DFT results

According to DFT (r2SCAN), SiGe$_{11}$ [C222, #21] has a ρ of 5.071 g/cm³, an average nearest-neighbor distance of 2.436 Å, an a-axis length of 5.652 Å, a unit cell dimension b of 16.95 Å, a unit cell dimension c of 5.652 Å and an average nearest-neighbor distance at the 4-coordinate Si site of 2.412 Å.
At the DFT (r2SCAN) level, TaC2 [P6/mmm] shows a ρ of 12.35 g/cm³, an average nearest-neighbor distance of 2.051 Å, an a-axis length of 3.244 Å, a unit cell dimension c of 3.023 Å and an average nearest-neighbor distance at the 3-coordinate C site of 1.873 Å.
According to DFT (r2SCAN), Co$_{4}$In$_{3}$Sn$_{2}$Sb [P3m1, #156] has a ρ of 8.463 g/cm³, an average nearest-neighbor distance of 2.522 Å, an a-axis length of 4.016 Å, a unit cell dimension c of 13.19 Å and an average nearest-neighbor distance at the 8-coordinate Co site of 2.634 Å.
At the DFT (r2SCAN) level, InGa$_{6}$As$_{5}$Bi$_{2}$ [Imm2, #44] shows a ρ of 6.051 g/cm³, an average nearest-neighbor distance of 2.541 Å, an a-axis length of 4.160 Å, a unit cell dimension b of 4.191 Å, a unit cell dimension c of 41.74 Å and an average nearest-neighbor distance at the 4-coordinate Bi site of 2.723 Å.
At the HSE06+D3 level, C2N2O [Cmce] shows a ρ of 1.260 g/cm³, an average nearest-neighbor distance of 1.182 Å, an a-axis length of 8.187 Å, a unit cell dimension b of 6.905 Å and an average nearest-neighbor distance at the 2-coordinate O site of 1.305 Å.
According to DFT (r2SCAN), ZrV$_{5}$Cr$_{2}$ [I4/mmm, #139] has a ρ of 6.809 g/cm³, an average nearest-neighbor distance of 2.612 Å, an a-axis length of 6.022 Å, a unit cell dimension c of 6.051 Å and an average nearest-neighbor distance at the 8-coordinate Zr site of 2.612 Å.
According to DFT (r2SCAN), Ti3Pd2NiGa2Al [Amm2] has a ρ of 7.209 g/cm³, an average nearest-neighbor distance of 2.557 Å, an a-axis length of 3.076 Å, a unit cell dimension b of 12.31 Å, a unit cell dimension c of 7.077 Å and an average nearest-neighbor distance at the 11-coordinate Pd site of 2.751 Å.
At the DFT (PBEsol) level, Ag$_{3}$ReF$_{7}$ [Cm, #8] shows a ρ of 6.527 g/cm³, an average nearest-neighbor distance of 2.038 Å, an a-axis length of 8.731 Å, a unit cell dimension b of 7.293 Å, a unit cell dimension c of 6.020 Å and a ∠(a, c) of the conventional cell of 121.4 deg.
At the DFT (r2SCAN) level, Mn$_{2}$Co$_{5}$Si [Pbam, #55] (remark: doubtful: the cells may differ in a second way, such as a distortion that only some of them made, so their differences needn't come from the stated change) shows a ρ of 7.952 g/cm³, an average nearest-neighbor distance of 2.419 Å, an a-axis length of 4.839 Å, a unit cell dimension b of 9.545 Å, a unit cell dimension c of 3.912 Å and an average nearest-neighbor distance at the 12-coordinate Co site of 2.552 Å.
At the DFT (r2SCAN) level, AlSc$_{4}$N$_{5}$ [R-3m, #166] shows a ρ of 4.247 g/cm³, an average nearest-neighbor distance of 2.202 Å, an a-axis length of 3.132 Å, a unit cell dimension c of 38.23 Å and an average nearest-neighbor distance at the 6-coordinate Al site of 2.128 Å.
According to DFT (r2SCAN), MgPb2 [Pnma] has a ρ of 8.713 g/cm³, an average nearest-neighbor distance of 3.219 Å, an a-axis length of 6.809 Å, a unit cell dimension b of 4.998 Å, a unit cell dimension c of 9.827 Å and an average nearest-neighbor distance at the 12-coordinate Pb site of 3.436 Å.
At the DFT (r2SCAN) level, double perovskite Sr$_{2}$AlTaO$_{6}$ [Fm-3m, #225] ([110] axis strained uniaxially by -2%) shows a ρ of 6.792 g/cm³, an average nearest-neighbor distance of 2.069 Å, a minimum first-shell distance around Sr of 2.701 Å, a longest Sr bond length in the first coordination shell of 2.765 Å and an average lateral strain of 0.487 %.
At the rVV10 level, Hf$_{4}$SnS$_{8}$Te$_{2}$ [P3m1, #156] shows a ρ of 6.041 g/cm³, an average nearest-neighbor distance of 2.637 Å, an a-axis length of 3.722 Å, a unit cell dimension c of 30.80 Å and an average nearest-neighbor distance at the 3-coordinate Sn site of 2.621 Å.
According to DFT (PBEsol), NpSn3 [Pm-3m] has a ρ of 10.30 g/cm³, an average nearest-neighbor distance of 3.233 Å, an a-axis length of 4.573 Å and an average nearest-neighbor distance at the 12-coordinate Sn site of 3.233 Å. Experimentally, it has a = 4.627 Å (diffraction).
At the r2SCAN+D3(BJ) level, HfZrSnS$_{6}$ [R-3, #148] shows a ρ of 4.709 g/cm³, an average nearest-neighbor distance of 2.553 Å, an a-axis length of 6.330 Å, a unit cell dimension c of 35.41 Å and an average nearest-neighbor distance at the 3-coordinate S site of 2.559 Å.
According to DFT (PBEsol), CrAuPd6 [P4/mmm] (remark: not the ground state) has a ρ of 12.60 g/cm³, an average nearest-neighbor distance of 2.707 Å, an a-axis length of 5.516 Å, a unit cell dimension c of 3.845 Å and an average nearest-neighbor distance at the 12-coordinate Au site of 2.771 Å.